NaCu3V4O12 (Im-3): calculated and measured properties

Lattice constant a
- calculated, DFT (r2SCAN): 7.208 Å
- experiment: 7.253 Å (polycrystal)